Simulation summary

rock-salt CsF (Fm-3m), at 3 GPa by r2SCAN+rVV10 => calculated minimum direct band gap 5.921 eV
BaCd2P2 (P-3m1), +1.6% biaxial strain in the (0001) plane, other dimensions held by HSE06 => calculated band gap 1.09 eV [experimental value: unstrained BaCd2P2 (P-3m1): band gap 1.46 eV (powder, photoluminescence)]
Ag₅Bi₂Cu (No. 6) by PBE+D3(BJ) => V/N 19.5 Å^3/atom
NbSiCSn (R3m) by rev-vdW-DF2 => E_form 0.54 eV per atom
zinc-blende ZnSe (F-43m), +3.6% biaxial strain in the (001) plane by WC => V/N 23.4 Å^3/atom [experimental value: unstrained ZnSe (F-43m): volume 22.76 Å³/atom (diffraction)]
SSeTi, two-dimensional crystal by PBEsol => average nearest-neighbor distance 2.461 angstrom, geometric thickness (center to center of the outermost atoms) 3.114 angstrom, unit-cell parameter a 3.360 angstrom, Ti-site bond length averaged over the 6 nearest neighbours 2.490 angstrom
HfS₈Sn₂Zr (No. 6), (001) in-plane biaxial strain of +2% by PBE+D3(BJ) => me* 0.82 m_0
monoclinic Ag₃O₄V, (001) in-plane biaxial strain of -1.5% by PBEsol (remark: without LO-TO splitting) => maximum zone-center phonon frequency (no LO-TO splitting) 798 cm-1 [experimental value: unstrained Ag3O4V (C2/c): highest zone-centre phonon 822 cm⁻¹ (powder, 295 K, Raman spectroscopy)]
VMnB4 (Pmmm) by PBEsol => net magnetic moment μ 0.00 Bohr magnetons per atom
MgZnSSe (R3m) by PW91 => calculated minimum direct band gap 1.964 eV
CoSbO4 (I-4m2) by PBEsol (remark: doubtful) => highest spin magnetic moment among all atomic sites 0.918 μ_B
HfN₂Nb (No. 123) by PBE => elastic modulus C33 594.4 GPa, elastic modulus C44 104.0 GPa, Poisson's ratio (Voigt–Reuss–Hill average) 0.282, longitudinal wave velocity of the polycrystalline aggregate 6.623 km/s, isotropic aggregate VS 3.647 km/s, θD from elastic constants 538.6 K